SnSSe in P63mc, +1.5% (0001) biaxial strain, out-of-plane dimension fixed / PBE+D3(BJ) / E(ε) − E(0) 4.554 meV atom⁻¹ / ⟨σ∥⟩ (tension positive) 1.987 GPa
Pb5S4Se in C2/m, (001) plane strained biaxially by -1.5% / DFT-LDA / E(ε) − E(0) 4.031 meV atom⁻¹ / ⟨σ∥⟩ (tension positive) -1.718 GPa
InGaP2 in Cm, +1.5% uniaxial strain along [100] / r2SCAN+D4 / conduction-band effective mass 0.10 m_0; vs experiment: InGaP2 (alloy, F-43m): electron mass = 0.092 m_e (film, optically detected cyclotron resonance)
GeSi2O6 in C2, uniaxial strain ∥ [001]: +1% / PBE+D3(BJ) / calculated band gap 4.55 eV
Ba2FeTaO6 (barium iron tantalate) in P4/mmm / PET-OMat-S (machine-learned potential) / c44 96.46 GPa / Poisson's ratio νH in the Hill approximation 0.235 / polycrystalline longitudinal sound velocity 6.034 km s⁻¹ / transverse elastic wave velocity in the polycrystal 3.551 km s⁻¹ / θD^el 487.5 K
cubic indium digermanate, +2% (001) biaxial strain, out-of-plane dimension fixed / DFT-LDA / conduction-band effective mass 0.18 m_0
Ba3Ti2SnO9 in Cmmm, (001) plane strained biaxially by +2% / DFT (PBE) / directionally averaged hole effective mass (harmonic mean) 1.243 m_0 / E(ε) − E(0) 9.015 meV atom⁻¹ / ⟨σ∥⟩ (tension positive) 5.318 GPa
LaBiCr2O6 in R3, 5 GPa / DFT (PBE) / directionally averaged hole effective mass (harmonic mean) 3.589 m_0 / max. atomic spin moment ms 2.233 Bohr magnetons
MnSO4 in Cmcm, +0.75% biaxial strain in the (100) plane / DFT (PBE) / directionally averaged hole effective mass (harmonic mean) 1.274 m_0 / max. atomic spin moment ms 4.546 Bohr magnetons / E(ε) − E(0) 0.138 meV atom⁻¹ / ⟨σ∥⟩ (tension positive) 0.635 GPa; vs experiment: unstrained MnSO4 (orthorhombic, Cmcm): ordered moment = 4.8 μB (for Mn, 4.2 K)
ScGaAl2N4 in P3m1 / DFT (PBEsol) / directionally averaged hole effective mass (harmonic mean) 0.703 m_0 / polycrystalline shear modulus in the Voigt-Reuss-Hill approximation 73.84 GPa / Young's modulus (Voigt–Reuss–Hill average) 194.7 GPa / c11 311.4 GPa / c12 119.8 GPa
SiO2 (silicon(IV) oxide) in I41/amd, 1.5 GPa / DFT-LDA (remark: doubtful: it includes the strain energy of another functional's geometry) / enthalpy relative to the Fd-3m phase -9.03 meV atom⁻¹
Pt4SiGe3 in Pm / SevenNet-l3i5 (machine-learned potential) / heat of formation -0.54 eV atom⁻¹